Compound & Symmetry & Case & Functional & Remark & Result & experiment \\
\hline
Ca1 Cu3 Zn2 & Cmmm & - & PET-MAD-S 1.6 (machine-learned potential) & - & Hill shear modulus 38.42 GPa; Young's modulus (Voigt–Reuss–Hill average) 99.74 GPa; highest zone-center phonon frequency of the computed cell 240.5 cm^-1; enthalpy of mixing ΔH$_{mix}$ from the P6/mmm end members CaZn$_{5}$ and CaCu$_{5}$ -37.83 meV per atom; Poisson's ratio ν$_{H}$ in the Hill approximation 0.298; aggregate compressional wave velocity V$_{P}$ 4.556 km/s & - \\
ordered CdS$_{0.2}$Te$_{0.8}$(11$\bar{2}$0) slab & R3m & 4.6 Å thick film & SCAN & - & E$_{vac}$ − E$_{VBM}$ 5.72 eV & - \\
Ba2MgInSiGe & Cm & - & revPBE+D3(BJ) & doubtful: it includes the strain energy of another functional's geometry & enthalpy of mixing ΔH$_{mix}$ from the Pmm2 end members Ba$_{2}$MgInGe$_{2}$ and Ba$_{2}$MgInSi$_{2}$ 0.267 meV per atom & - \\
Ni2GaAl & Fm-3m & (110) surface, 8.1 Å film & WC & - & density of states within about 0.2 eV of the Fermi energy 0.484 states/eV per atom & - \\
K1 O1 S1 Y1 & Pmm2 & neutral point defect $\mathrm{V_{K}}$, 32 atoms per supercell, pure elements as reference & SevenNet-l3i5 (machine-learned potential) & - & formation enthalpy 2.18 eV & - \\
ordered Ca$_{5}$Zn$_{0.5}$Cd$_{0.5}$O$_{6}$ & C2/m & - & revPBE+D3(BJ) & - & atomic volume 13.4 A^3/atom & - \\
Al5 As6 Ga1 & P31m & - & PBE & - & theoretical electronic band gap 1.35 eV & - \\
Al2 In1 N4 Y1 & P$\bar{4}$2m & point defect $\mathrm{C_{N}}$, 12.5% C doping & PBE & - & M$_{tot}$ per cell 1 μ_B; maximum site-projected spin moment 0.547 μ_B & - \\
orthorhombic PdGe & - & - & r2SCAN+rVV10 & doubtful: it includes the strain energy of another functional's geometry & E$_{f}$ -0.44 eV atom⁻¹ & - \\
Pt1 Sn4(0 0 1) slab & Ccce & 6.4 Å thick film & PBEsol & - & density of states within about 0.2 eV of the Fermi energy 0.498 states/eV per atom & - \\
marcasite-type RuP2 & Pnnm & Mn substituting for Ru, 1 in 8 & HSEsol & - & theoretical largest spacing between adjacent energy levels near the Fermi level 0.746 eV; theoretical energy gap between occupied and unoccupied states 0.746 eV; M$_{tot}$ per cell 1 μ_B; maximum site-projected spin moment 1.388 μ_B & undoped RuP2 (Pnnm): band gap = 1.0 eV (powder, 300 K, handbook value) \\
Al1 Ba2 O6 Ta1 & P4/mmm & neutral point defect $\mathrm{V_{Ba}}$, 40 atoms per supercell, pure elements as reference & PBE & doubtful & formation enthalpy 7.85 eV & - \\
β-Si$_{3}$N$_{4}$ & - & neutral point defect $\mathrm{H_{i}}$, calculated in a cell of 28 atoms & PBE & - & largest atomic shift in the host crystal 0.247 Å & - \\
Bi2 O6 Sc1 Ti1 & R3 & - & SevenNet-0 (machine-learned potential) & - & bulk modulus B$_{0}$ 98 GPa & - \\
Sb2 Sn1 Te4 & R$\bar{3}$m & - & HSEsol & - & theoretical electronic band gap 0.31 eV & - \\
C1 Ta1 W2 & R$\bar{3}$m & point defect $\mathrm{Bi_{Ta}}$, 1/7 substitution & r2SCAN & - & substitution energy 2.07 eV & - \\